Crystal & Symmetry & experiment & Theory & Mean intraband plasma frequency at the r2SCAN level [eV] \\
\hline
1T-palladium ditelluride & - & plasma energy = 4.5 eV (roughly, in the basal plane, at a low temperature, from the optical conductivity's spectral weight, on a single crystal) & r2SCAN, from the Fermi surface & 5.60 \\
PtTe2 & P-3m1 & plasma energy = 3.43 eV (in the basal plane, at 10 K, from infrared reflectivity, on a single crystal) & r2SCAN, from the Fermi surface & 4.34 \\
CdI2-type iridium ditelluride & - & plasma energy = 4.84 eV (roughly, in the basal plane, at 300 K, by optical reflectance, on a single crystal) & r2SCAN, from the Fermi surface & 5.18 \\
SbTe2 & P-3m1 & - & r2SCAN, from the Fermi surface & 7.51 \\
SrCu₄As₂ & #166 & - & r2SCAN, from the Fermi surface & 2.78 \\